Within r2SCAN, Ca3OSi in Imma ((001)-plane biaxial strain: +2%) is found to have a calculated band gap of 0.3 eV. In the lab, unstrained Ca3OSi (Imma) shows a band gap of 0.87 eV (powder, diffuse reflectance).
Hf2Te6Ti in P-3m1 (+2% (0001) biaxial strain, out-of-plane dimension fixed) was studied in HSE12s+SOC, where its calculated band gap equals 0.0 eV.
Within HSE06, AlCaHfIr in F-43m is found to have a calculated band gap of 1.7 eV.
Within r2SCAN, CaO3 in Aea2 ((001)-plane biaxial strain: +1.5%) is found to have a calculated band gap of 3.0 eV.
Within HSE06, C2N3Nb4Ta in P-6m2 is found to have a calculated band gap of 0.0 eV.
Within GW (G0W0 from PBEsol), B3PAsSb in P3m1 (at 2 GPa) is found to have a calculated band gap of 1.0 eV.
Rb2ClBr in P4/mmm (on the lattice of Cs2ClBr) was studied in r²SCANh, where its calculated band gap equals 5.4 eV.
Al3LaPd2 in P6/mmm was studied in LDA (VWN), where its calculated band gap equals 0.0 eV. As measured, it has a band gap of 0 eV (a metal, no gap).